At the LDA level, Li2PbGeS3Se [Cm, #8] ((010) biaxial strain, ε = -1%) shows a cell volume per atom of 20 Å³ per atom.

At the r2SCAN+D3(BJ)-ATM level, CdSnSiO5 [C2/c, #15] (under 16 GPa) shows a cell volume per atom of 11 Å³ per atom.

At the SevenNet-l3i5 (machine-learned potential) level, ScSb2Se4Br [C2/m, #12] shows a cell volume per atom of 28 Å³ per atom.

According to LAK, InAlO2 [P63/mmc] has a cell volume per atom of 12 Å³ per atom.

At the r2SCAN level, LaHgHfP3 [P21/m] shows a cell volume per atom of 22 Å³ per atom.

At the PET-OMat-S (machine-learned potential) level, Ta5Ru [C2/m, #12] (ε_[010] = +1.5%, uniaxial) shows a cell volume per atom of 17 Å³ per atom.

According to LDA, Pd2B [P63/mmc, #194] has a cell volume per atom of 12 Å³ per atom. Experiment gives Pd2B (Pnnm) a volume of 12.47 Å³/atom (diffraction).

According to PBEsol, Na2H6GeO6 [R-3] has a cell volume per atom of 8 Å³ per atom.

According to AM05, LuZr3 [P4/mmm, #123] has a cell volume per atom of 23 Å³ per atom.

According to PBEsol+D3(BJ), InAl3P2As2 [R3m, #160] ((0001) biaxial strain, ε = +1%) has a cell volume per atom of 23 Å³ per atom.

According to HSE06, CaZn3S2Se2 [Amm2, #38] has a cell volume per atom of 23 Å³ per atom.

At the PBEsol level, α-lanthanum(III) sulfide shows a cell volume per atom of 24 Å³ per atom. Experiment gives it a volume of 25.78 Å³/atom (diffraction).

At the r2SCAN level, NbTa2Mo3 [Amm2] shows a cell volume per atom of 17 Å³ per atom.

According to SevenNet-l3i5 (machine-learned potential), Sc3RbCu2O6 [C2/m, #12] has a cell volume per atom of 14 Å³ per atom.

At the PET-MAD-S 1.6 (machine-learned potential) level, NbCuRhAl [P4mm] shows a cell volume per atom of 14 Å³ per atom.

According to r2SCAN+D3(BJ), face-centered cubic iridium ((111) biaxial strain, ε = -0.8%) has a cell volume per atom of 14 Å³ per atom. Measurements on unstrained Ir (Fm-3m) find a volume of 14.15 Å³/atom (diffraction).

According to WC, PtPd2Au [P4/mmm] has a cell volume per atom of 15 Å³ per atom.

At the LDA level, MgTlO6I [P312, #149] (under 16 GPa) shows a cell volume per atom of 11 Å³ per atom.

At the SCAN+rVV10 level, ordered Sn0.375Ge0.375Si0.25 [P3m1, #156] shows a cell volume per atom of 26 Å³ per atom.

At the PBEsol level, CuGeAsSe [R3m] shows a cell volume per atom of 21 Å³ per atom.

At the LDA level, BaMgCu2 [C2/m, #12] shows a cell volume per atom of 23 Å³ per atom.

At the PBEsol level, WPtCd [P4/nmm, #129] ((001) biaxial strain, ε = +1.5%) shows a cell volume per atom of 17 Å³ per atom.

According to PBEsol, Ti6In2ON [Fm-3m, #225] has a cell volume per atom of 14 Å³ per atom.

At the PBEsol level, Tl2BaSn2Te4 [C2/m] (-1.5% uniaxial strain along [010]) shows a cell volume per atom of 34 Å³ per atom.